Q: What does rev-vdW-DF2 give for monoclinic NbW₂TaSi₅ (#8)?
A: The volume is 15.0 Å³/atom.

Q: What does PBEsol give for rhombohedral Au₅Sb (#155) (+1.6% biaxial strain in the (0001) plane)?
A: The volume is 18.3 Å³/atom.

Task: estimate the r2SCAN result for a sheet of ZrSeTe.
Answer: calculated band gap 0.76 eV

Task: estimate the LDA result for monoclinic CdMnSeTe (#8) (-0.75% uniaxial strain along [100]).
Answer: net moment 0.00 μB/atom

Q: What does PBE give for Er3CrRh2 (Fd-3m)?
A: The lattice constant a is 12.54 Å.

Task: estimate the MACE-MPA-0 (machine-learned potential) result for Nb3CO2 (P-3m1).
Answer: volume 11.3 Å³/atom

Q: What does PBE give for LiHTa2O6 (R3)?
A: The lattice constant a is 4.900 Å, the lattice constant c is 14.26 Å, the density is 7.827 g/cm³, the mean distance to the nearest neighbour is 1.774 Å, the shortest distance from H to its first shell of neighbours is 1.566 Å and the longest distance from H to its first shell of neighbours is 1.566 Å.

Q: What does CHGNet 0.3.0+D3(BJ) (machine-learned potential) give for bismite (Bi₂O₃) (+1.5% biaxial strain in the (010) plane) (remark: doubtful: it relaxed to a cell whose proportions differ from the given one's by over 8%)?
A: The volume is 16.4 Å³/atom.
Experiment gives unstrained Bi2O3 (P21/c) a volume of 16.47 Å³/atom (diffraction).

Task: estimate the PET-OMat-S (machine-learned potential) result for hexagonal GdCrGe₃ (#194).
Answer: energy of formation -0.36 eV/atom

Task: estimate the PET-OMat-S (machine-learned potential) result for trigonal Fe₂PdNi (#156).
Answer: lowest optical phonon at the zone centre (negative if imaginary) -70.81 cm⁻¹

Q: What does PBEsol give for 4H-ZnS (+0.8% biaxial strain in the (10-10) plane)?
A: The mean electron mass is 0.17 m_e.
Experiment gives unstrained ZnS (phase not stated) an electron mass of 0.28 m_e (at Γ).

Task: estimate the PBE result for orthorhombic In₆GaPAs₆ (#44) (+1.2% shear strain between [010] and [001]).
Answer: energy relative to the unstrained cell 0.448 meV/atom and shear stress 0.423 GPa

Task: estimate the SevenNet-l3i5 (machine-learned potential) result for trigonal GaAlAs₂ (#156) (P3m1 order with 17% unlike pairs).
Answer: energy of formation -0.42 eV/atom

Task: estimate the r2SCAN result for tetragonal RbKFeF₄ (#123).
Answer: net moment 0.00 μB/atom

Q: What does PET-MAD-S 1.6 (machine-learned potential) give for orthorhombic W₅GeSi₂ (#46) (+1.2% biaxial strain in the (100) plane)?
A: The volume is 14.7 Å³/atom.

Task: estimate the r2SCAN result for cubic SrTl (#221).
Answer: volume 33.7 Å³/atom
Experiment gives it a volume of 32.92 Å³/atom (diffraction).

Task: estimate the PET-MAD-S 1.6 (machine-learned potential) result for rhombohedral Ga₅N₂P₂As (#160) (-2% uniaxial strain along [0001]).
Answer: energy relative to the unstrained cell 4.383 meV/atom and uniaxial stress, positive in tension -4.077 GPa

Q: What does LDA give for a sheet of ZrSn2S6?
A: The hole mass (harmonic mean over directions) is 0.323 m_e.

Q: What does PW91 give for orthorhombic Ba₂SrTi₃O₉ (#65) (at 10 GPa)?
A: The volume is 12.1 Å³/atom.

Task: estimate the PBEsol result for rhombohedral CuGaO₂ (#160) (+1% uniaxial strain along [1-100]).
Answer: volume 11.9 Å³/atom
As measured, unstrained CuGaO2 (R-3m) has a volume of 11.32 Å³/atom (diffraction).

Task: estimate the revPBE result for cubic Li₈Se₃O (#221) (on the lattice of Li8S3O) (remark: doubtful).
Answer: hole mass (harmonic mean over directions) 0.804 m_e

Q: What does PBE+D3(BJ) give for 2H-WSe₂ (+2.4% biaxial strain in the (0001) plane, other dimensions held)?
A: The energy relative to the unstrained cell is 15.66 meV/atom and the mean in-plane stress, positive in tension is 5.206 GPa.

Q: What does PBEsol give for orthorhombic WRuO₄ (#65) (-0.75% biaxial strain in the (100) plane)?
A: The volume is 10.6 Å³/atom.

Task: estimate the PET-OMat-S (machine-learned potential) result for Heusler MnPd2Ge (Fm-3m).
Answer: volume 15.1 Å³/atom

Q: What does rSCAN give for a 2D form of MnBiInTe₄ (remark: doubtful)?
A: The work function is 5.27 eV.

Task: estimate the PBE result for simple cubic Ge (Pm-3m).
Answer: density 6.052 g/cm³, mean distance to the nearest neighbour 2.711 Å, lattice constant a 2.711 Å and mean distance from the Ge site to its 3 nearest neighbours 2.711 Å
In the lab, Ge (phase not stated) shows a density of 5.338 g/cm³ (single crystal, 77.2 K).

Q: What does SevenNet-0 (machine-learned potential) give for hexagonal Na₂LiSbO₄ (#187)?
A: The lowest optical phonon at the zone centre (negative if imaginary) is 27.14 cm⁻¹.

Q: What does SevenNet-0 (machine-learned potential) give for NiAs-type TiS (+3% uniaxial strain along [11-20])?
A: The lowest optical phonon at the zone centre (negative if imaginary) is 169.1 cm⁻¹.

Task: estimate the Stillinger-Weber (force field) result for tetragonal Cd₂HgTe₃ (#119).
Answer: volume 33.9 Å³/atom

Q: What does PBE give for orthorhombic In₂Ga₂SeTe₃ (#42) (+1.2% biaxial strain in the (001) plane)?
A: The lattice constant a is 6.794 Å, the lattice constant b is 12.11 Å, the density is 5.599 g/cm³, the mean distance to the nearest neighbour is 2.784 Å, the shortest distance from Ga to its first shell of neighbours is 2.469 Å and the longest distance from Ga to its first shell of neighbours is 2.690 Å.

Task: estimate the PET-OMAD-S (machine-learned potential) result for tetragonal Mg₄SSeTe₂ (#139).
Answer: bulk modulus 55 GPa

Q: What does PBE give for BN (F-43m) (at 1.5 GPa)?
A: The volume is 5.9 Å³/atom.
In the lab, BN (F-43m) at ambient pressure shows a volume of 5.91 Å³/atom (diffraction).